Computed values

crystal & symmetry & case & expt. & method & volume [Å³/atom] \\
\hline
Sc2Nb3Cu & P4/mmm & - & - & DFT (r2SCAN) & 18.6 \\
tetragonal Be₄CN₄Si₂ & I4̄m2, #119 & - & - & r2SCAN+rVV10 & 8.0 \\
tetragonal C₂FePa & P4/nmm, #129 & - & - & DFT (r2SCAN) & 11.9 \\
monoclinic C₃Nb₂Zr & C2/m, #12 & - & - & DFT (r2SCAN) & 11.8 \\
LiZn2InS4 & I-42m & - & - & DFT (r2SCAN) & 21.0 \\
triclinic Mg₂O₁₂Zr₅ & P1̄, #2 & - & - & DFT (r2SCAN) & 11.7 \\
Rb2Zn2As2Br & I4/mmm & - & - & DFT (r2SCAN) & 27.1 \\
B1 MgTe & - & - & MgTe (P63mc): volume 33.00 Å³/atom (diffraction) & DFT (r2SCAN) & 26.3 \\
Th(TeO3)2 & P21/c & - & - & r2SCAN+rVV10 & 15.4 \\
tetragonal CoMo₂ & I4/mcm, #140 & - & - & DFT (r2SCAN) & 13.9 \\
cubic In₄MgPd₃ & Im3̄m, #229 & - & - & r2SCAN+rVV10 & 18.0 \\
Li2LaScHg2Sb4 & P-3m1 & - & - & DFT (r2SCAN) & 26.7 \\
tetragonal CCr₂PrSi₂ & P4/mmm, #123 & NM calculation & - & DFT (r2SCAN) & 14.2 \\
hexagonal FeNi₂S₃ & P6₃/mcm, #193 & - & - & DFT (r2SCAN) & 14.6 \\
monoclinic Cl₃OTa & P2₁/m, #11 & - & - & r2SCAN+rVV10 & 24.7 \\
tetragonal Co₄CuNi₃ & I4/mmm, #139 & - & - & DFT (r2SCAN) & 10.8 \\
orthorhombic HgNpO₄ & Cmmm, #65 & - & - & r2SCAN+U & 15.6 \\
ZrRuOsSi & P4/nmm & - & - & DFT (r2SCAN) & 14.9 \\
tetragonal CoS₂Zn & P4̄m2, #115 & - & - & DFT (r2SCAN) & 18.8 \\
Ir4Ge5Te3 & P1 & - & - & r2SCAN+rVV10 & 19.6 \\
YMg3Zr4 & P4mm & - & - & DFT (r2SCAN) & 24.1 \\
cubic Lu₈NbO₄₈Ra₁₆Ta₇ & Fm3̄m, #225 & - & - & PBE0 & 15.2 \\
SrAs & P-62m & - & - & DFT (r2SCAN) & 31.0 \\
cubic TbTe & Fm3̄m, #225 & - & volume 28.89 Å³/atom (diffraction) & r2SCAN+rVV10 & 28.9 \\